Calculated properties

| compound | space group | method | calculated bandgap energy [eV] | expt. |
|---|---|---|---|---|
| Ag16Zn8CoSn7Te8S24 | Cm | HSE06 | 0.00 | - |
| monoclinic Rb3GdBr6 | C2/c | HSE06 | 5.32 | - |
| tetragonal AlMo2O6 | P42/mnm | HSE06 | 0.94 | - |
| monoclinic CuAlOS | P21/c | r2SCAN | 1.50 | - |
| monoclinic ordered W0.2Mo0.8 | C2/m | r2SCAN | 0.00 | - |
| triclinic Ca16CoSi7O32 | P1 | r2SCAN | 1.59 | - |
| AgSi15C16 | Cm | HSE06 | 1.17 | - |
| monoclinic ordered In0.25Ga0.75N | Cm | HSE06 | 2.21 | In0.25Ga0.75N (alloy, wurtzite, P63mc): band gap = 2.71 eV (film, spectroscopic ellipsometry) |
| RbCu2In9 | P6/mmm | r²SCAN+rVV10 | 0.00 | - |
| Sr2La2O5 | Cmce | HSE06 | 4.95 | - |
| triclinic Li12Pa3MoSe16 | P1 | HSE06 | 1.27 | - |
| LuTe | P63/mmc | r²SCAN+rVV10 | 0.00 | - |